DFT results

zinc-blende gallium arsenide (F-43m), (001) in-plane biaxial strain of -1.5%; GFN1-xTB (tight binding); cell volume per atom: 24 Å3/atom [observed: unstrained GaAs (F-43m): volume 22.59 Å³/atom (diffraction)]
Na (Im-3m); r²SCAN; density of states within about 0.2 eV of the Fermi energy: 0.442 states/eV per atom; Fermi-surface average of vF: 11.21 10⁵ m/s; orientationally averaged unscreened plasma frequency: 6.115 eV; product of resistivity and electron mean free path, averaged over directions: 14.30 10⁻¹⁶ Ω m² [observed: plasma energy 5.7 eV (Drude fit to optical data)]
AlHfC2 (P-6m2); PBEsol; calculated band-gap energy: 0.0 eV
cubic CsAu (cesium auride) (Pm-3m), biaxially strained by +2.4% in the (110) plane, cell otherwise fixed; PBEsol (remark: doubtful); electron band mass: 0.23 m₀